DFT results

ordered MgHf<sub>0.5</sub>Ti<sub>0.5</sub>O<sub>3</sub> (Fm-3m, #225) | DFT-r2SCAN (remark: doubtful) | harmonic mean of the directional hole effective masses: 1.468 m0
B1 barium sulfide | rSCAN | compression modulus: 44 GPa [measured: bulk modulus 39.42 GPa (powder)]
Zn<sub>2</sub>MgO<sub>3</sub> (C2/m, #12), +0.8% [100] uniaxial strain | DFT (LDA) | cell volume per atom: 9.4 Å3/atom
ordered In<sub>0.5</sub>Al<sub>0.5</sub>P<sub>0.5</sub>Sb<sub>0.5</sub> (Pmm2, #25) | DFT-PBE | frequency of the lowest Γ-point optical mode (negative values denote imaginary frequencies): 64.47 1/cm
HfTiCSi (Pmn21), +2.4% biaxial strain in the (001) plane | SCAN | theoretical E<sub>gap</sub>: 0.00 eV
C<sub>13</sub>Si<sub>3</sub> (P3m1, #156) | DFT-PBEsol | cell volume per atom: 7.2 Å3/atom
orthorhombic tridymite (silica) (C222<sub>1</sub>, #20), biaxially strained by +2% in the (001) plane | DFT-PBEsol (remark: doubtful) | harmonic mean of the directional hole effective masses: 2.671 m0
NbTlS<sub>3</sub> (Pnma, #62) | DFT-PBE | ΔH<sub>f</sub>: -0.76 eV per atom
Fe<sub>2</sub>CeDySi<sub>2</sub> (P4mm, #99), +1% biaxial (001) strain at constant perpendicular cell length | DFT-PBEsol | DOS within ~0.2 eV of E<sub>F</sub>: 1.778 states/eV per atom | spin polarization ratio near the Fermi energy: -58.77 % | maximum site-projected spin moment: 4.689 Bohr magnetons | strain-induced change in total energy: 2.755 meV per atom | ⟨σ<sub>∥</sub>⟩ (tension positive): 2.716 GPa
AlNbO<sub>4</sub> (aluminum niobate) (P-4m2, #115), in the ScNbO<sub>4</sub> lattice | DFT-PBE | harmonic mean of the directional hole effective masses: 1.014 m0
Cs2S (P63/mmc) | PBEsol+D3(BJ) | cell volume per atom: 33.7 Å3/atom [measured: Cs2S (Pnma): volume 39.93 Å³/atom (diffraction)]
InBN<sub>2</sub> (R3m, #160), at 8 GPa | DFT-PBE | theoretical E<sub>gap</sub>: 0.82 eV